Benchmark for BaSrFe4O8 (P-31m)

Volume
- calculated, r2SCANh: 14.72 Å³/atom
- calculated, GGA-PBE: 14.9 Å³/atom
- calculated, r2SCAN+U: 14.89 Å³/atom
- calculated, r²SCAN: 14.7 Å³/atom
- lab: 14.88 Å³/atom (diffraction)
- lab: 14.62 Å³/atom (diffraction)
- lab: 14.83 Å³/atom (diffraction)